{"formula": "CaRuAl2", "sg": "P4/mmm", "xc": "WC", "density of states N(E) averaged over approximately EF ± 0.2 eV [states/eV per atom]": 0.360, "avg. Fermi velocity vF [10⁵ m/s]": 4.568}
{"formula": "MoPdNi2Ge2", "sg": "P4mm", "case": "under uniaxial strain of -1.5% in the [001] direction", "xc": "SevenNet-l3i5 (machine-learned potential)", "cell volume per atom [Å³ per atom]": 13.7}
{"formula": "TaPt", "sg": "Cmcm", "case": "under biaxial strain of +3% in the (010) plane, other dimensions fixed", "xc": "BEEF-vdW", "density of states N(E) averaged over approximately EF ± 0.2 eV [states/eV per atom]": 0.995, "avg. Fermi velocity vF [10⁵ m/s]": 3.016, "elastic strain energy [meV per atom]": 42.54, "mean in-plane stress σ∥ (positive = tensile) [GPa]": 12.46}
{"formula": "SnCSi", "sg": "P-3m1", "xc": "PBEsol", "C33 [GPa]": 240.2, "C44 [GPa]": 51.05, "Hill-averaged Poisson ratio": 0.261, "vL (polycrystal) [km s⁻¹]": 6.058, "transverse sound velocity vt of the polycrystalline aggregate [km s⁻¹]": 3.447, "elastic Debye temperature θD [K]": 441.6}
{"formula": "argentic fluoride", "sg": "P21/c", "case": "(001) in-plane biaxial strain of -0.5%", "xc": "PET-OMat-S (machine-learned potential)", "cell volume per atom [Å³ per atom]": 15.9, "expt.": "unstrained AgF2 (Pbca): volume = 13.59 Å³/atom (diffraction)"}
{"formula": "MgY2Ag", "sg": "Fm-3m", "xc": "SCAN", "remark": "doubtful: it includes the strain energy of another functional's geometry", "E_form [eV/atom]": -0.23}
{"formula": "Li2Mg2TlGaO6", "sg": "C2", "case": "(001) in-plane biaxial strain of +1.5%", "xc": "r2SCAN", "longest Li–X distance (X = first-shell neighbor) [angstrom]": 2.375, "relative change in the (001) interplanar spacing [%]": -0.673}
{"formula": "InAl4SbP4", "sg": "Cm", "xc": "SevenNet-l3i5 (machine-learned potential)", "vL (polycrystal) [km s⁻¹]": 5.790, "transverse sound velocity vt of the polycrystalline aggregate [km s⁻¹]": 3.222, "elastic Debye temperature θD [K]": 372.5}
{"formula": "TiCu3In4", "sg": "P4/mmm", "xc": "rVV10", "calculated electronic band gap [eV]": 0.00}
{"formula": "BeCu2SiS4", "sg": "I-42m", "case": "(100) in-plane biaxial strain of +2%", "xc": "EV93", "calculated lowest direct band-gap energy E_dir [eV]": 1.863}
{"formula": "zinc silicon diarsenide", "sg": "Pna21", "xc": "r2SCAN", "E_form [eV/atom]": -0.27, "expt.": "ZnSiAs2 (I-42d): formation enthalpy = -92.9 kJ/mol"}
{"formula": "MgCd3Te4", "sg": "P-43m", "xc": "r2SCAN-L", "ΔH_mix relative to CdTe (F-43m) and MgTe (F-43m) [meV per atom]": 1.412}
{"formula": "Mg2PdAuAl", "sg": "C2/c", "xc": "optB86b-vdW", "density of states N(E) averaged over approximately EF ± 0.4 eV [states/eV per atom]": 0.352}
{"formula": "zinc-blende AlAs", "sg": "F-43m", "case": "-3% uniaxial strain along [110]", "xc": "RS-DDH", "calculated lowest direct band-gap energy E_dir [eV]": 2.692, "expt.": "unstrained AlAs (F-43m): smallest direct gap = 3.1 eV (300 K, at Gamma)"}
{"formula": "NiPtBr6", "sg": "R-3", "xc": "r2SCAN", "remark": "not the ground state", "calculated electronic band gap [eV]": 0.63}
{"formula": "magnesium metasilicate", "sg": "C2/m", "xc": "GW (G0W0@r2SCAN)", "calculated electronic band gap [eV]": 7.77, "expt.": "MgSiO3 (enstatite, Pbca): band gap = 8.8 eV (300 K, normal-incidence specular reflectance)"}
{"formula": "Ba2La2Ag2SeS5", "sg": "Cm", "xc": "PBEsol", "cell volume per atom [Å³ per atom]": 25.9}
{"formula": "germanium(IV) selenide", "sg": "P41212", "xc": "r2SCAN", "calculated electronic band gap [eV]": 1.37, "expt.": "GeSe2 (amorphous): optical gap = 2.25 eV"}
{"formula": "Ag10InSn", "sg": "C2/m", "xc": "vdW-DF3-opt2", "cell volume per atom [Å³ per atom]": 17.9}
{"formula": "Al5Sb3As2", "sg": "Cm", "xc": "LDA", "hole conductivity effective mass (directional harmonic mean) [m_e]": 0.211}
{"formula": "Au2HgSiSe4", "sg": "I-42m", "xc": "r2SCAN", "theoretical density [g/cc]": 7.639, "mean nearest-neighbor separation [angstrom]": 2.435, "a [angstrom]": 5.935, "lattice constant c [angstrom]": 11.58, "avg. distance from Au to its 4 NNs [angstrom]": 2.597}
{"formula": "Ti2GaC", "sg": "R3m", "xc": "PBEsol", "E_form [eV/atom]": -0.81}
{"formula": "Mg4Cd2TeSe5", "sg": "P1", "xc": "HSE06", "remark": "doubtful: it includes the strain energy of another functional's geometry", "ΔH_mix relative to Mg2CdTe3 (Cc) and Mg2CdSe3 (Cc) [meV per atom]": 10.41}
{"formula": "CuAlCOCl4", "sg": "P-1", "case": "+1% [100] uniaxial strain, lateral dimensions fixed", "xc": "r2SCAN+D4", "elastic strain energy [meV per atom]": 0.131, "uniaxial normal stress (compression negative) [GPa]": 0.175}